First-principles data

formula & space group & case & theory & calculated energy gap [eV] & experiment \\
\hline
cubic perovskite cesium calcium iodide & - & - & HSE06 hybrid DFT & 4.78 & - \\
Bi$_2$CdSrNa$_2$ & Pmc2$_1$ & - & HSE06 hybrid DFT & 0.00 & - \\
In2AsSeBr & Cmc21 & - & HSE06 hybrid DFT & 1.77 & - \\
RhCeSb & P6$_3$mc & - & r2SCAN meta-GGA & 0.00 & - \\
NaSr2ReO6 & I4/m & - & r2SCAN meta-GGA & 2.51 & - \\
Fe$_2$ScP & Fm$\bar{3}$m & start: r²SCAN & GW (G0W0@r2SCAN) & 0.88 & - \\
KRbO & R$\bar{3}$m & - & r2SCAN+rVV10 & 1.97 & - \\
MgBiBa$_2$O$_6$ & Fm$\bar{3}$m & - & r2SCAN meta-GGA & 0.00 & - \\
Cs2InAlCl6 & Fm-3m & - & r2SCAN+rVV10 & 3.07 & - \\
AlTlCs$_2$H$_6$ & Fm$\bar{3}$m & - & HSE06 hybrid DFT & 1.76 & - \\
PtCaSi$_3$ & Cmmm & - & r2SCAN meta-GGA & 0.00 & PtCaSi3 (I4mm): band gap 0 eV (a metal, no gap) \\
HfBaSb$_2$S$_6$ & R3 & - & r2SCAN meta-GGA & 1.55 & - \\
AgC$_5$N$_6$H$_3$ & P2$_1$/c & - & HSE06 hybrid DFT & 2.63 & - \\
Bi$_2$Ba$_2$LiSb & I4mm & - & r2SCAN+rVV10 & 0.00 & - \\
GaSr$_2$KTe$_4$ & I$\bar{4}$2m & - & HSE06 hybrid DFT & 2.31 & - \\
cesium tin fluoride (CsSnF$_3$) & Pnma & - & HSE06 hybrid DFT & 4.73 & - \\